BaCrSe2 (P4/nmm); HSE06; theoretical smallest direct band-gap energy E_g,dir: 0.78 eV
B6Ba7MnO18 (R-3); HSE06; theoretical smallest direct band-gap energy E_g,dir: 3.01 eV
Ca2Sb3Sr3 (P63/mcm); HSE06; theoretical smallest direct band-gap energy E_g,dir: 0.25 eV
AlBaGaS4 (P4/nbm); HSE06; theoretical smallest direct band-gap energy E_g,dir: 4.18 eV; theoretical band gap with SOC: 3.77 eV
C2H8N2O3Pt (P212121); r²SCAN+rVV10; theoretical smallest direct band-gap energy E_g,dir: 3.71 eV; theoretical band gap with SOC: 3.48 eV
InK2LiP2 (Ibam); r²SCAN+rVV10; theoretical smallest direct band-gap energy E_g,dir: 1.79 eV
GaNa3O12S3 (R-3); HSE06; theoretical smallest direct band-gap energy E_g,dir: 7.03 eV; theoretical band gap with SOC: 6.96 eV
Ga2O4Ra (P6322); HSE06; theoretical smallest direct band-gap energy E_g,dir: 4.58 eV; theoretical band gap with SOC: 4.53 eV; theoretical smallest direct gap including spin–orbit coupling (SOC): 4.53 eV
Cl3GaNa (P21/m); r²SCAN+rVV10; theoretical smallest direct band-gap energy E_g,dir: 4.39 eV
F3SrTl (R3c); HSE06; theoretical smallest direct band-gap energy E_g,dir: 5.50 eV; theoretical band gap with SOC: 5.32 eV; theoretical smallest direct gap including spin–orbit coupling (SOC): 5.32 eV
HO8Rb3Se2 (C2/c); HSE06; theoretical smallest direct band-gap energy E_g,dir: 5.96 eV; theoretical band gap with SOC: 5.96 eV
CuH2Na5O4 (Pnma); HSE06; theoretical smallest direct band-gap energy E_g,dir: 3.33 eV; theoretical band gap with SOC: 3.31 eV
Cu2ScTe4Y (P2/m); HSE06; theoretical smallest direct band-gap energy E_g,dir: 1.15 eV; theoretical band gap with SOC: 0.49 eV; theoretical smallest direct gap including spin–orbit coupling (SOC): 0.91 eV
HfO4Si (I41/amd); HSE06; theoretical smallest direct band-gap energy E_g,dir: 7.63 eV; theoretical band gap with SOC: 7.24 eV; theoretical smallest direct gap including spin–orbit coupling (SOC): 7.63 eV; vs observed: HfO4Si (amorphous): band gap = 6.0 eV
CsH2NO3S (P21/c); HSE06; theoretical smallest direct band-gap energy E_g,dir: 7.05 eV; theoretical band gap with SOC: 7.03 eV
Cu2F6Ge (P42/mnm); HSE06; theoretical smallest direct band-gap energy E_g,dir: 1.86 eV; theoretical band gap with SOC: 1.80 eV; theoretical smallest direct gap including spin–orbit coupling (SOC): 1.82 eV
Na2Np2O7Rb (I4/mmm); HSE06; theoretical smallest direct band-gap energy E_g,dir: 3.18 eV
cubic GaLaO3; GW (G0W0@r²SCAN); theoretical smallest direct band-gap energy E_g,dir: 5.38 eV; Z(VBM): 0.77; quasi-particle pole strength at the conduction band bottom: 0.84; theoretical band gap with SOC: 5.03 eV; theoretical smallest direct gap including spin–orbit coupling (SOC): 5.33 eV; vs observed: GaLaO3 (Pnma): band gap = 4.4 eV; GaLaO3 (orthorhombic perovskite, Pnma): band gap = 4.4 eV
C13H9BrF3N (P21/m); HSE06; theoretical smallest direct band-gap energy E_g,dir: 3.73 eV; theoretical band gap with SOC: 3.66 eV
Cl6CrFr2Na (Fm-3m); HSE06; theoretical smallest direct band-gap energy E_g,dir: 3.85 eV; theoretical band gap with SOC: 3.79 eV
Br2ClKMn (P4/mmm); HSE06; theoretical smallest direct band-gap energy E_g,dir: 4.72 eV
Hg2Se4Sn (I-4); HSE06; theoretical smallest direct band-gap energy E_g,dir: 1.01 eV; theoretical band gap with SOC: 0.87 eV; theoretical smallest direct gap including spin–orbit coupling (SOC): 0.87 eV
AcZrSbO6 (P-31c); HSE06; theoretical smallest direct band-gap energy E_g,dir: 5.18 eV; theoretical band gap with SOC: 5.10 eV; theoretical smallest direct gap including spin–orbit coupling (SOC): 5.10 eV
CdFeI4 (I-4); r²SCAN+U+rVV10; theoretical smallest direct band-gap energy E_g,dir: 2.50 eV; theoretical band gap with SOC: 2.28 eV
Cl4Cs2F2Pt (I4/mmm); HSE06; theoretical smallest direct band-gap energy E_g,dir: 3.20 eV; theoretical band gap with SOC: 3.13 eV; theoretical smallest direct gap including spin–orbit coupling (SOC): 3.13 eV
Br5LiPu (C2/c); HSE06; theoretical smallest direct band-gap energy E_g,dir: 1.96 eV
RbK3F4 (Cmmm); r2SCAN; theoretical smallest direct band-gap energy E_g,dir: 6.70 eV
Cs2I6O18Zr (R-3); HSE06; theoretical smallest direct band-gap energy E_g,dir: 4.97 eV; theoretical band gap with SOC: 4.71 eV; theoretical smallest direct gap including spin–orbit coupling (SOC): 4.85 eV
I4InK2Na (P2/m); HSE06; theoretical smallest direct band-gap energy E_g,dir: 3.52 eV; theoretical band gap with SOC: 3.32 eV; theoretical smallest direct gap including spin–orbit coupling (SOC): 3.44 eV
BeGeN2 (Pna21); GW (G0W0@r²SCAN); theoretical smallest direct band-gap energy E_g,dir: 5.53 eV; Z(VBM): 0.80; quasi-particle pole strength at the conduction band bottom: 0.82; theoretical band gap with SOC: 5.53 eV; theoretical smallest direct gap including spin–orbit coupling (SOC): 5.53 eV; vs observed: BeGeN2 (Pmc21): band gap = 4.9 eV (powder, diffuse reflectance)
KTe2Y (R-3m); HSE06; theoretical smallest direct band-gap energy E_g,dir: 3.02 eV; theoretical band gap with SOC: 1.66 eV; theoretical smallest direct gap including spin–orbit coupling (SOC): 2.69 eV
Ca6SbAs3 (Cmc21); r²SCAN+rVV10; theoretical smallest direct band-gap energy E_g,dir: 1.21 eV; theoretical band gap with SOC: 1.10 eV